r²SCAN+rVV10 predicts that Sc₂Te₃ (scandium(III) telluride) (space group No. 11) (at 600 K) has a cubic anharmonic force as a percentage of the harmonic force at classical thermal displacements of 28, a percentage of the inverse lifetime of heat-carrying phonons due to four-phonon collisions of 9 and a coherence contribution to lattice thermal conductivity in percent of 8. r²SCAN+rVV10 gives Ga2TeS2 (space group Cc) (remark: without LO-TO splitting) a highest optical phonon frequency at Γ of 389 cm^-1. HSE06 + spin-orbit coupling predicts that electron carriers in AgPtAsS₂ (space group No. 36) has a maximum S²σ/τ at 300 K of 12 ×10¹⁰ W/(m K² s), a maximum S²σ/τ at 600 K of 37 ×10¹⁰ W/(m K² s) and a maximum S²σ/τ at 900 K of 62 ×10¹⁰ W/(m K² s). r2SCAN predicts that Mg4SiS6 (space group Cc) has an average energy of the polar longitudinal-optic modes of 33 meV. r²SCAN + spin-orbit coupling gives holes in SnGe3S4 (space group Pm) (remark: The undoped crystal's own electrons and holes change the coefficient by 10 μV/K or more up to 10¹⁸ per cm³ at 900 K, and the second set's often at heavier doping and lower temperature too. Those values hang on the gap, and on giving electrons and holes the same relaxation time. r2SCAN usually makes a gap too narrow. HSE06 gives these bands a gap of 1.45 eV) a thermoelectric power at 300 K and a carrier density of 1e+18 cm⁻³ of 575 uV/K, a thermoelectric power at 300 K and a carrier density of 1e+19 cm⁻³ of 379 uV/K, a thermoelectric power at 300 K and a carrier density of 1e+20 cm⁻³ of 202 uV/K and a thermoelectric power at 300 K and a carrier density of 1e+21 cm⁻³ of 68 uV/K. r2SCAN predicts that Cs₂LiPO₄ (space group No. 36) has a total (electronic + ionic) dielectric constant of 7.4. r2SCAN predicts that BaSc₂F₈ (space group No. 5) (remark: signs depend on the cell's orientation) has a piezoelectric stress coefficient e14 of -0.48 C/m2, a piezoelectric stress coefficient e16 of 0.14 C/m2, a piezoelectric stress coefficient e21 of 0.18 C/m2, a piezoelectric stress coefficient e22 of 0.63 C/m2, a piezoelectric stress coefficient e23 of 0.08 C/m2 and a piezoelectric stress coefficient e25 of -0.13 C/m2. r²SCAN + spin-orbit coupling gives hole transport in scheelite-type neodymium arsenate (remark: The holes are so heavy that they may hop rather than move in bands, which the calculation assumes) a thermoelectric power at 600 K and a carrier density of 1e+18 cm⁻³ of 855 uV/K, a thermoelectric power at 600 K and a carrier density of 1e+19 cm⁻³ of 656 uV/K, a thermoelectric power at 600 K and a carrier density of 1e+20 cm⁻³ of 458 uV/K and a thermoelectric power at 600 K and a carrier density of 1e+21 cm⁻³ of 263 uV/K. r²SCAN + spin-orbit coupling gives electron carriers in r-boron nitride (space group No. 160) a thermoelectric power at 300 K and a carrier density of 1e+18 cm⁻³ of -556 uV/K, a thermoelectric power at 300 K and a carrier density of 1e+19 cm⁻³ of -359 uV/K, a thermoelectric power at 300 K and a carrier density of 1e+20 cm⁻³ of -174 uV/K and a thermoelectric power at 300 K and a carrier density of 1e+21 cm⁻³ of -51 uV/K. r²SCAN+rVV10 gives Ag2CdSiTeSe3 (space group Cm) a phonon cut-off frequency ν_max of 420 cm^-1, a highest LO phonon frequency at Γ of 420 cm^-1, an average phonon frequency of 143 cm^-1, a Debye temp. (from avg. phonon frequency) of 274 K, a width of the largest phonon bandgap of 149 cm^-1 and a ZPVE of 26.5 meV/atom. HSE06 predicts that Li8TaNb7O24 (space group R3) has a high-frequency dielectric constant of 4.56, a refr. index of 2.13, a birefringence of 0.052, a reflectivity below the band gap of 0.131 and an electronic part of the polarisability (αel) of 54.7 Å³ per formula unit. r2SCAN gives orthorhombic nickel monosilicide (space group No. 62) (remark: without LO-TO splitting) a highest optical phonon frequency at Γ of 413 cm^-1. As measured, NiSi (Pnma) has a highest zone-centre phonon of 398 cm⁻¹ (film, Raman scattering at room temperature). PBEsol+U gives EuCl₃ (europium(III) chloride) (space group No. 11) a strongest infrared line wavenumber of 159 cm^-1, an integrated intensity of the strongest infrared absorption band of 297 km/mol, a total IR intensity of 735 km/mol and a highest longitudinal-optic (LO) polar mode frequency of 262 cm^-1. r²SCAN+U predicts that double perovskite Ba₂CoMoO₆ (remark: without LO-TO splitting) has a highest optical phonon frequency at Γ of 773 cm^-1. r²SCAN + spin-orbit coupling gives electron carriers in Sr₂LaTaN₄ (space group No. 31) a thermoelectric power at 300 K and a carrier density of 1e+18 cm⁻³ of -523 uV/K, a thermoelectric power at 300 K and a carrier density of 1e+19 cm⁻³ of -328 uV/K, a thermoelectric power at 300 K and a carrier density of 1e+20 cm⁻³ of -152 uV/K and a thermoelectric power at 300 K and a carrier density of 1e+21 cm⁻³ of -41 uV/K. r2SCAN predicts that CaHfV2O8 (space group I-4m2) (remark: signs depend on the cell's orientation) has a piezoelectric stress coefficient e15 of 0.01 C/m2 and a piezoelectric stress coefficient e31 of -0.22 C/m2.